Computed values

Crystal & Symmetry & Case & Method & Remark & Cell volume per atom [Å³ per atom] & experiment \\
\hline
C4H12Br4FeAs & F-43m & at a pressure of 3 GPa & r²SCAN+rVV10 & - & 12.5 & - \\
trimanganese silicide & Fm-3m & - & DFT-PBEsol & doubtful & 10.8 & volume = 11.67 Å³/atom (diffraction) \\
Br2Pb3S2 & C2/m & - & MACE-MPA-0 (machine-learned potential) & - & 35.0 & - \\
carbon dioxide & Pbcn & - & r²SCAN+D3(BJ)-ATM & - & 14.4 & CO2 (Pa-3): volume = 14.82 Å³/atom (150 K, diffraction) \\
LaO6Ru2Sc & C2/m & - & MACE-MPA-0 (machine-learned potential) & - & 12.3 & - \\
IO6RhSr & P312 & - & DFT-PBEsol & - & 14.3 & - \\
AgMgScSe3 & Cm & - & mBEEF & - & 27.7 & - \\
CuMoTi6 & Pmmm & - & DFT-HSE06 & - & 16.1 & - \\
RhPt5Ag4 & P4/mmm & - & MACE-MPA-0 (machine-learned potential) & - & 16.2 & - \\
AlRu2Y3 & P4/mmm & - & DFT-HSE06 & - & 20.9 & - \\
Ge4S2SeSn4Te5 & P2/m & - & SOGGA & - & 25.2 & - \\
tantalum carbide & P6_3/mmc & hexagonal wurtzite as starting point & DFT (LDA) & - & 12.6 & TaC (Fm-3m): volume = 11.04 Å³/atom (diffraction) \\